Computed values

crystal, space group, case, method, cell volume per atom [A^3/atom], lab value
orthorhombic MgLaZn₂In, F222, -, rMS-RPBEl, 23, -
Pb3Bi2S6, R-3m, -, r2SCAN+rVV10, 26, Pb3Bi2S6 (Cmcm): volume 25.89 Å³/atom (diffraction)
monoclinic ScMo₅, C2/m, "biaxial ε∥ = -1.5%, (001) plane", HSEsol, 15, -
monoclinic Ba₂SnPbO₆, C2/m, +1% [100] uniaxial strain, MACE-MPA-0 (machine-learned potential), 16, -
rhombohedral diiron triselenide, R-3c, -, HSE06, 16, -
Cd2SSe, P-4m2, +4.5% biaxial strain in the (110) plane, PET-OMAD-S (machine-learned potential), 27, -
MgCd2Sn, P4/mmm, -, PET-OMAD-S (machine-learned potential), 22, -
cubic ScCo₄Au, F-43m, -, LDA, 12, -
monoclinic Cd₂Sn₃O₈, C2/m, -, HISS, 13, -
tetragonal LaRh₂NiB, P4/mmm, -, HSE12, 15, -
cubic V₃P, Pm-3n, -, HISS, 12, -
rhombohedral SrMgO₂, R-3m, -, vdW-DF2, 14, -
tetragonal ordered InAs₀.₂₅P₀.₂₅Sb₀.₅, I-4, +2% [001] uniaxial strain, SOGGA, 30, -
cubic Ba₂SrSO₆, Fm-3m, at p = 3 GPa, PBEsol, 13, -
tetragonal Cu₂CdPbS₄, I-42m, -, r2SCAN, 22, -
Ag2ZnSiS4, I-4, -, mBEEF, 21, -
tetragonal NbRhCo₂, P4/mmm, -, PET-OMAD-S (machine-learned potential), 13, -
Hf3In2Al, P4/mmm, -, HSEsol, 20, -
HfTaCoNi, Amm2, -, HSE06, 15, -
cubic Rb₃OI, Pm-3m, -, PBEsol, 34, -
orthorhombic ordered Zn₀.₅Hg₀.₅S, Pmn2₁, "biaxial ε∥ = +1.5%, (001) plane", PBEsol, 23, -
MnPt, Pmma, -, PBEsol, 14, MnPt (P4/mmm): volume 13.79 Å³/atom (diffraction)
Cd3HgS3Se, Pm, -, HSE12s, 26, -
monoclinic Ta₂Li, P2₁/m, at p = 20 GPa, r2SCAN, 15, -
orthorhombic strontium tin oxide, Cmcm, +0.8% [100] uniaxial strain, r2SCAN, 13, unstrained SrSnO3 (Pnma): volume 13.07 Å³/atom (diffraction)
monoclinic NbW₄Mo, C2/m, at p = 6 GPa, PET-OMAD-S (machine-learned potential), 16, -
tetragonal ScPd₂Ag, P4/mmm, -, HSE06, 16, -
orthorhombic ScIrGa₂, Cmcm, -, PET-OMat-S (machine-learned potential), 17, -
orthorhombic Sr₂CdSb₂, Cmc2₁, -, PET-OMat-S (machine-learned potential), 35, -
Li2BrClF8, P-4, -, PBEsol, 16, -
cubic BaSrOsH₆, F-43m, -, PET-OMat-S+D3(BJ) (machine-learned potential), 13, -
tetragonal CuGa₃Bi₂Te₂, P-4m2, -, r2SCAN+rVV10, 29, -